Simulation summary

| crystal | space group | system | method | remark | result | experiment |
|---|---|---|---|---|---|---|
| Ga4Al2P3As3 | Cm | ε_[010] = +2%, uniaxial | PBE | - | me* 0.09 m_0 | - |
| TaZr2NbSi4 | Pmmm | - | PET-MAD-S 1.6 (machine-learned potential) | without LO-TO splitting | top zone-centre optical mode 365 cm^-1 | - |
| Sc2AlInN4 | Pmm2 | (001) plane strained biaxially by -0.8% | PBEsol | - | longest center-to-vertex distance in the N coordination polyhedron 2.334 angstrom; strain perpendicular to the (001) plane 0.447 % | - |
| rock salt lead(II) selenide | Fm-3m | - | PBE | - | volume 30 A^3/atom | volume 28.67 Å³/atom (298 K, diffraction) |
| BAl2N3 | I-4m2 | - | PET-MAD-S 1.6 (machine-learned potential) | - | lowest zone-centre optic mode frequency (negative when imaginary) 278.9 cm^-1 | - |
| Cd5S3Se2 | R3m | - | LDA | - | calculated direct gap Eg,dir 0.688 eV | - |
| HfZr2TiN4 | Pmm2 | ε_[100] = +2%, uniaxial | r2SCAN | - | density of states within about 0.2 eV of the Fermi energy 0.276 states/eV per atom; energy relative to the unstrained structure 5.982 meV atom⁻¹; applied uniaxial stress (σ > 0 for tension) 8.562 GPa | - |
| Li6BiAs | P4/mmm | - | PBEsol | without LO-TO splitting | top zone-centre optical mode 410 cm^-1 | - |
| LiAlTe2 (lithium aluminum telluride) | R-3m | - | LDA | - | C44 25.52 GPa; ν (Hill average) 0.210; isotropic aggregate VP 4.024 km s⁻¹; polycrystalline shear wave velocity 2.438 km s⁻¹; ΘD (elastic) 282.3 K | - |
| Fe2Mn | I4/mmm | - | MACE-MPA-0 (machine-learned potential) | without LO-TO splitting | top zone-centre optical mode 180 cm^-1 | - |
| WMoTe4 | - | free-standing 2D crystal | LDA | doubtful: it includes the strain energy of another functional's geometry | formation energy from the elements -0.1 eV per atom | - |
| C40 chromium disilicide | - | pressure: 1.5 GPa | PET-OMAD-S (machine-learned potential) | without LO-TO splitting | top zone-centre optical mode 472 cm^-1 | CrSi2 (P6422) at ambient pressure: highest zone-centre phonon 456 cm⁻¹ (single crystal, 295 K, circularly polarised Raman) |